CsMoSe2 [Immm] by r2SCAN => theoretical band gap 0.00 eV
Sr2MnFeSn2 [P4/nmm] by r2SCAN => theoretical band gap 0.00 eV
KPd4F4 [Cmmm] by HSE06 => theoretical band gap 0.00 eV
AgBiP2Se6 [R3] by G0W0 with spin-orbit coupling => theoretical band gap 1.98 eV [experimental value: AgBiP2Se6 (R-3): band gap = 1.6 eV (an indirect gap, at 20 K, by optical transmission, on a thin flake)]
SrCeN2 [P4/nmm] by HSE06 => theoretical band gap 1.22 eV
Li2Ta3Ir2Al [I-42d] by PBE => theoretical band gap 0.00 eV
Cs2AgCuO2 [C2/m] by r2SCAN => theoretical band gap 1.41 eV
Tl2SrSnTe4 [I-42m] by HSE06 => theoretical band gap 1.11 eV
calcium metaborate (CaB2O4) [Ama2] by HSE06 => theoretical band gap 8.43 eV
SmRh2Ga7 [I4/mmm] by r2SCAN (remark: 4f levels left out) => theoretical band gap 0.00 eV
TaReRu2 [Fm-3m] by r2SCAN => theoretical band gap 0.00 eV
TiVSi [P4/nmm] by r2SCAN => theoretical band gap 0.00 eV
Li2CdSiS4 [I-4] by HSE06 => theoretical band gap 4.34 eV [experimental value: Li2CdSiS4 (Pmn21): band gap = 3.76 eV]
LiMgSn [P-62m] by PBE => theoretical band gap 0.00 eV
Mn3Rh2Ir2 [I4/mmm] by PBE => theoretical band gap 0.00 eV
Tb3Ta2B10 [C2/m], non-spin-polarized by PBE (remark: 4f levels left out) => theoretical band gap 0.00 eV
Li3LaBi2 [P-3m1], start: HSE06 by GW (G0W0@HSE06) => theoretical band gap 0.39 eV
Si2(CN2)N2 [Pc], no spin by r2SCAN => theoretical band gap 5.10 eV
molybdenum trioxide (MoO3) [Cm] by HSE06 => theoretical band gap 0.00 eV [experimental value: MoO3 (Pnma): optical gap = 3.05 eV (approximate)]
rutile-type zirconia by HSE06 => theoretical band gap 5.25 eV [experimental value: ZrO2 (phase not stated): band gap = 5.8 eV (gate oxide)]
CaMnCl4 [Fdd2] by r²SCAN+U => theoretical band gap 4.63 eV
NaMgCl3 [R-3] by HSE06 => theoretical band gap 6.78 eV
CsNiAuF6 [I-4m2] by r²SCAN+U => theoretical band gap 1.22 eV
RbBF4 [P42/nmc] by DD-r²SCANH with spin-orbit coupling => theoretical band gap 14.69 eV
UOs2Si2 [I4/mmm], no spin by r2SCAN => theoretical band gap 0.00 eV
La2SnCl2 [P-3m1] by PBE => theoretical band gap 0.36 eV
Ge3Mo4S11 [P3] by HSE06 => theoretical band gap 1.61 eV
CuIrS4 [P2_1/c] by r²SCAN+rVV10 => theoretical band gap 0.00 eV
BaLu2ZnO5 [P4mm] by r²SCANh => theoretical band gap 2.80 eV
Tl2PdBr4 [Pmma] by r²SCAN+rVV10 => theoretical band gap 0.69 eV
ZnBe2MoN4 [I-4] by HSE06 => theoretical band gap 3.29 eV
LaOs4B4 [P4_2/n] by PBE => theoretical band gap 0.00 eV